{"formula": "rhombohedral LuBiCl6", "sg": "R-3", "case": "(10-11) surface plane, against: GaAs", "xc": "HSE06, with the vacuum from r2SCAN+rVV10", "HSE06 ionization potential [eV]": 7.68, "electron affinity χ calculated with HSE06 [eV]": 3.05}
{"formula": "monoclinic ThTe3", "sg": "P21/m", "case": "(001) surface plane", "xc": "HSE06, with the vacuum from r2SCAN+rVV10", "HSE06 ionization potential [eV]": 5.88, "electron affinity χ calculated with HSE06 [eV]": 4.88}
{"formula": "chalcopyrite ZnSiP2", "sg": "I-42d", "case": "(110) surface", "xc": "HSE06, with the vacuum from r2SCAN+rVV10", "HSE06 ionization potential [eV]": 5.90, "EA (HSE06, most stable surface) [eV]": 3.90}
{"formula": "UWO6", "sg": "P4", "case": "(110) surface", "xc": "HSE06, with the vacuum from r2SCAN", "HSE06 ionization potential [eV]": 9.69, "electron affinity χ calculated with HSE06 [eV]": 6.45}
{"formula": "monoclinic CdSb2O4", "sg": "C2/m", "case": "(100) surface plane", "xc": "HSE06, with the vacuum from r2SCAN+rVV10", "HSE06 ionization potential [eV]": 5.36, "electron affinity χ calculated with HSE06 [eV]": 1.97}
{"formula": "rhombohedral ScOI", "sg": "R-3m", "case": "(0001) surface plane", "xc": "HSE06, with the vacuum from r2SCAN+rVV10", "HSE06 ionization potential [eV]": 5.54, "EA (HSE06, most stable surface) [eV]": 3.36}
{"formula": "monoclinic Pb3(BO3)2", "sg": "C2/m", "case": "(001) surface plane", "xc": "HSE06, as a correction to r2SCAN+rVV10", "HSE06 ionization potential [eV]": 5.68, "electron affinity χ calculated with HSE06 [eV]": 1.95}
{"formula": "Th3N2S2F2", "sg": "I-4m2", "case": "(001) surface", "xc": "HSE06, with the vacuum from r2SCAN+rVV10", "HSE06 ionization potential [eV]": 6.90, "EA (HSE06, most stable surface) [eV]": 4.66}
{"formula": "TlCuO", "sg": "C2/m", "case": "(010) surface", "xc": "HSE06, with the vacuum from r2SCAN+rVV10", "HSE06 ionization potential [eV]": 3.67, "EA (HSE06, most stable surface) [eV]": 2.95}
{"formula": "monoclinic Pb5Cr2V2O16", "sg": "C2", "case": "(001) surface plane", "xc": "HSE06, with the vacuum from r2SCAN+rVV10", "HSE06 ionization potential [eV]": 6.45, "EA (HSE06, most stable surface) [eV]": 3.15}
{"formula": "trigonal Th2COSe", "sg": "P3m1", "case": "(11-20) surface plane", "xc": "HSE06, with the vacuum from r2SCAN+rVV10", "HSE06 ionization potential [eV]": 3.72, "electron affinity χ calculated with HSE06 [eV]": 1.82}
{"formula": "Ge2SeS", "sg": "P21/m", "case": "(100) surface", "xc": "HSE06, with the vacuum from r2SCAN+rVV10", "HSE06 ionization potential [eV]": 5.03, "EA (HSE06, most stable surface) [eV]": 3.50, "expt.": "Ge2SeS (alloy, Pnma): ionisation energy 5.6 eV (XPS)"}
{"formula": "rhombohedral ThCdAsN", "sg": "R-3m", "case": "(0001) surface plane", "xc": "HSE06, with the vacuum from r2SCAN+rVV10", "HSE06 ionization potential [eV]": 3.55, "EA (HSE06, most stable surface) [eV]": 2.41}
{"formula": "β-HfNBr", "case": "(0001) surface plane", "xc": "HSE06, with the vacuum from r2SCAN+rVV10", "HSE06 ionization potential [eV]": 6.78, "EA (HSE06, most stable surface) [eV]": 3.96}
{"formula": "monoclinic BeGa2Br4", "sg": "P21", "case": "(10-1) surface plane, against: Si", "xc": "HSE06, with the vacuum from r2SCAN+rVV10", "HSE06 ionization potential [eV]": 6.21, "electron affinity χ calculated with HSE06 [eV]": 2.53}
{"formula": "monoclinic HfO(TeO3)", "sg": "P21/c", "case": "(100) surface plane", "xc": "HSE06, with the vacuum from r2SCAN+rVV10", "HSE06 ionization potential [eV]": 6.42, "EA (HSE06, most stable surface) [eV]": 1.41}
{"formula": "trigonal MgSnI4", "sg": "P-3m1", "case": "(0001) surface plane", "xc": "HSE06, with the vacuum from r2SCAN+rVV10", "HSE06 ionization potential [eV]": 5.77, "electron affinity χ calculated with HSE06 [eV]": 3.16}
{"formula": "orthorhombic MoO3", "sg": "Ama2", "case": "(010) surface plane", "xc": "HSE06, with the vacuum from r2SCAN+rVV10", "HSE06 ionization potential [eV]": 9.49, "electron affinity χ calculated with HSE06 [eV]": 6.72, "expt.": "MoO3 (Pnma): ionisation energy 9.5 eV, electron affinity 6.4 eV"}
{"formula": "tetragonal AgCuI2", "sg": "P4/nmm", "case": "(001) surface plane", "xc": "HSE06, with the vacuum from r2SCAN+rVV10", "HSE06 ionization potential [eV]": 5.71, "electron affinity χ calculated with HSE06 [eV]": 3.39}
{"formula": "Zn2GeS4", "sg": "I-42m", "case": "(101) surface", "xc": "HSE06, with the vacuum from r2SCAN", "HSE06 ionization potential [eV]": 7.12, "electron affinity χ calculated with HSE06 [eV]": 3.50}
{"formula": "rhombohedral GaS", "sg": "R3m", "case": "(0001) surface plane", "xc": "HSE06, with the vacuum from r2SCAN+rVV10", "HSE06 ionization potential [eV]": 5.94, "EA (HSE06, most stable surface) [eV]": 3.76, "expt.": "GaS (P63/mmc): ionisation energy 6.5 eV"}
{"formula": "Pb2ZnTeO6", "sg": "Fm-3m", "case": "(110) surface", "xc": "HSE06, with the vacuum from r2SCAN+rVV10", "HSE06 ionization potential [eV]": 7.25, "electron affinity χ calculated with HSE06 [eV]": 4.35}
{"formula": "triclinic ZnNiSb2F16", "sg": "P-1", "case": "(001) surface plane", "xc": "HSE06, with the vacuum from r2SCAN+rVV10", "HSE06 ionization potential [eV]": 12.36, "electron affinity χ calculated with HSE06 [eV]": 9.25}
{"formula": "trigonal LiSbTeO6", "sg": "P312", "case": "(0001) surface plane", "xc": "HSE06, with the vacuum from r2SCAN+rVV10", "HSE06 ionization potential [eV]": 9.00, "EA (HSE06, most stable surface) [eV]": 5.03}